Computed values

Calculations on intermetallic Ta3Ag in Pm-3n, #223 with DFT-PBEsol yield a density of electronic states g(E) within roughly 0.2 eV on either side of the Fermi level of 1.488 states/eV per atom, a Voigt–Reuss–Hill shear modulus of 61.18 GPa, a modulus of elasticity (Hill average) of 166.6 GPa, an elastic tensor component C11 of 373.5 GPa, an elastic tensor component C12 of 114.0 GPa and an elastic tensor component C44 of 35.01 GPa. With optB88-vdW, we obtain for C7H5NO5 in P-1, #2 a calculated Eg^dir of 2.586 eV. With DFT (LDA), we obtain for Cr3Pb2As2O2 in I-4m2, #119 (-3% biaxial strain in (001), no Poisson relaxation) a density of electronic states g(E) within roughly 0.2 eV on either side of the Fermi level of 0.749 states/eV per atom, a spin polarization ratio near the Fermi energy of 34.44 % and a maximum site-projected spin moment of 2.838 μB. With DFT-HSE06, we obtain for Na2Sc2As2O in I4/mmm (remark: doubtful: it includes the strain energy of another functional's geometry) a ΔHf of -1.66 eV per atom. With DFT-HSE06, we obtain for MnFe2Si in Fm-3m (-1% biaxial strain in the (001) plane) a calculated bandgap energy of 0.00 eV. Calculations on Zr3Si5C8 in P3m1, #156 with DFT-r2SCAN yield a calculated density of 4.211 g/cm³, an average nearest-neighbor distance of 1.937 Å, an a-axis length of 3.272 Å, a unit cell dimension c of 21.70 Å and an average Zr-site bond length (4 nearest neighbors) of 2.134 Å. With DFT-PBEsol, we obtain for NaLi2AcSb2 in P-3m1 (remark: doubtful) a direction-averaged optical dielectric constant of 13.70 and a direction-averaged n(0) of 3.702. With PET-OMat-S (machine-learned potential), we obtain for RuAg3Co2 in P3m1 a Voigt–Reuss–Hill shear modulus of 45.47 GPa, a modulus of elasticity (Hill average) of 122.8 GPa, an elastic tensor component C11 of 246.9 GPa, an elastic tensor component C12 of 115.9 GPa, an elastic tensor component C13 of 78.64 GPa and an elastic tensor component C33 of 200.9 GPa. Calculations on DyCu2Si2 (dysprosium copper silicide) in I4/mmm, #139 with DFT-PBEsol yield a ΔHf of -0.64 eV per atom. With vdW-DF2, we obtain for V2Zr2C3N in R-3m, #166 a cell volume per atom of 11.4 Å^3/atom. With DFT-HSE06, we obtain for AgLaSeSO8 in P3m1, #156 an a-axis length of 5.375 Å, a unit cell dimension c of 7.676 Å, a calculated density of 4.200 g/cm³, an average nearest-neighbor distance of 1.711 Å, a d_min(S–first shell) of 1.468 Å and a distance from S to its farthest first-shell neighbor of 1.475 Å. Calculations on Ce2Se2BrCl in P-4m2, #115 (+2% [001] uniaxial strain, lateral dimensions fixed) with OFR2 yield a net magnetic moment μ of 0.33 μ_B/atom. With HISS, we obtain for Sc6TeSe4 in C2/m, #12 a calculated bandgap energy of 0.00 eV. With DFT (LDA), we obtain for Si3Ge5 in P-43m, #215 a cell volume per atom of 21.5 Å^3/atom. Calculations on La2PdCuO6 (lanthanum palladium copper oxide) in R-3, #148 (+3% biaxial strain in (0001), no Poisson relaxation) with WC yield a calculated bandgap energy of 0.00 eV. Calculations on aluminum (Al) in Im-3m, #229 (pressurized to 5 GPa) with TM yield a cell volume per atom of 15.2 Å^3/atom. Experimentally, Al (Fm-3m) at ambient pressure has a volume of 16.41 Å³/atom (diffraction). With DFT-r2SCAN, we obtain for RbZn4As3 (rubidium zinc arsenide) in P4/mmm, #123 (under biaxial strain of +1% in the (001) plane) (remark: doubtful: differences from other cells or methods may come from unequal k-meshes, smearings or other settings) a lowest ω_opt(Γ) (< 0 if imaginary) of -83.60 cm^-1. Calculations on ScLuO3 (scandium lutetium oxide) in R-3c, #167 with DFT-r2SCAN yield an electron effective mass of 0.70 m₀. Calculations on intermetallic CuPd3Au2Sn8 in Pm, #6 with optB86b-vdW yield a density of electronic states g(E) within roughly 0.4 eV on either side of the Fermi level of 0.360 states/eV per atom. With DFT-HSE06, we obtain for Sr3MnFeO7 (strontium manganese iron oxide) in I4mm, #107 a net magnetic moment μ of 0.58 μ_B/atom. With DFT-HSE06, we obtain for Co2Ga2Se5 (cobalt gallium selenide) in P-3m1, #164 a density of electronic states g(E) within roughly 0.2 eV on either side of the Fermi level of 0.117 states/eV per atom, a spin polarization ratio near the Fermi energy of 100 % and a maximum site-projected spin moment of 1.418 μB. With vdW-DF-cx, we obtain for Fe2InSi (iron indium silicide) in P4/mmm, #123 (ISPIN = 1) a density of electronic states g(E) within roughly 0.4 eV on either side of the Fermi level of 1.183 states/eV per atom. Calculations on intermetallic RuCo2Pt5Ni2 in P2/m, #10 with DFT-r2SCAN yield a density of electronic states g(E) within roughly 0.2 eV on either side of the Fermi level of 0.879 states/eV per atom, a spin polarization ratio near the Fermi energy of -42.82 % and a maximum site-projected spin moment of 2.194 μB. Calculations on SnHgAg2STe3 in Cm, #8 (under biaxial strain of -0.8% in the (010) plane) with DFT-r2SCAN (remark: doubtful: the gap is so narrow that the bands may be crossed or inverted) yield a calculated Eg^dir of 0.194 eV. With DFT-r2SCAN, we obtain for LuCuNiGe2 (lutetium copper nickel germanide) in I-4m2, #119 a cell volume per atom of 15.8 Å^3/atom. With PET-MAD-S 1.6 (machine-learned potential), we obtain for Mg4Hf4Cu3AgCd4 in P-43m a ΔHf of -0.04 eV per atom. With DFT-r2SCAN, we obtain for intermetallic Nb3Ru4Pt in I4/mmm, #139 a density of electronic states g(E) within roughly 0.2 eV on either side of the Fermi level of 0.621 states/eV per atom. With BEEF-vdW, we obtain for intermetallic Mo3Rh in Pm-3n, #223 a cell volume per atom of 15.5 Å^3/atom. With HSEsol, we obtain for WRh3 in Pm-3m a cell volume per atom of 13.6 Å^3/atom. In the lab, WRh3 (P63/mmc) shows a volume of 14.00 Å³/atom (diffraction). With DFT-HSE06, we obtain for Ga4In3P5As2 in R3m (-1.5% biaxial strain in the (0001) plane) a calculated bandgap energy of 1.05 eV. Calculations on beta-molybdenum disilicide (-1.5% uniaxial strain parallel to [11-20]) with DFT-r2SCAN yield a median optical transition energy of 3.399 eV, an E(ε) − E(0) of 3.945 meV atom⁻¹ and a uniaxial normal stress (compression negative) of -6.311 GPa. Calculations on Ba2LaTaO6 (barium lanthanum tantalum oxide) in P2_1/c, #14 ([001], [010] shear strain component = +4.5%) with DFT-PBEsol yield an electron effective mass of 0.83 m₀.